Calculated properties

1. CeMn2Ge4O12 (space group P4/nbm): r2SCAN+U shear modulus 52 GPa, Young's modulus 138 GPa
2. SrY2O4 (space group Pnma): an optimally tuned hybrid with spin-orbit coupling computed band gap 6.19 eV [experiment: band gap = 6.1 eV (vacuum-ultraviolet reflectance)]